Calculated properties

## Ba2CaSeO6 [Fm-3m]
DFT (LDA) results
calculated smallest direct gap: 2.543 eV

## AlIn2As3 [Cmc2_1]
DFT-r2SCAN results
calculated smallest direct gap: 0.830 eV

## ZrTiO4 [P21], (001) surface, 15.3 Å film
DFT-HSE06 results
calculated smallest direct gap: 3.422 eV
observed: bulk ZrTiO4 (alloy, Pbcn): band gap = 3.65 eV (diffuse reflectance at room temperature)

## SnPb4Se4Te [Cm], (010) facet, 4.3 Å thick layer
DFT-r2SCAN results
calculated smallest direct gap: 1.555 eV
observed: bulk SnPb4Se4Te (alloy, Fm-3m): band gap = 0.14 eV (300 K, handbook value)

## CoPS [P2_1/c], (100) facet, 10.7 Å thick layer
vdW-DF3-opt1 results
calculated smallest direct gap: 0.532 eV

## SnPb4SSe4 [R3m], (11-20) facet, 8.5 Å thick layer
DFT-HSE06 results
calculated smallest direct gap: 1.649 eV

## Sn2Se3 [Pnma], (010) facet, 6.0 Å thick layer
DFT-PBEsol results
remark: doubtful: the cells may differ in a second way, such as a distortion that only some of them made, so their differences needn't come from the stated change
calculated smallest direct gap: 1.186 eV

## ordered Cd0.25Zn0.75S [R3m], (11-20) facet, 9.6 Å thick layer
DFT-HSE06 results
calculated smallest direct gap: 3.224 eV
observed: Cd0.25Zn0.75S (alloy, P63mc): band gap = 3.2 eV (film, optical absorption)

## RbPO3 [P2_1/c]
DFT-HSE06 results
calculated smallest direct gap: 6.998 eV

## HgCaI2 [R-3m], (11-20) facet, 15.4 Å thick layer
DFT-HSE06 results
calculated smallest direct gap: 3.971 eV

## PbY2Te4 [C2/m], (001) facet, 13.6 Å thick layer
DFT-HSE06 results
calculated smallest direct gap: 1.106 eV

## Al2PAs [Pmn21], (100) surface, 3.9 Å film
DFT-HSE06 results
calculated smallest direct gap: 2.957 eV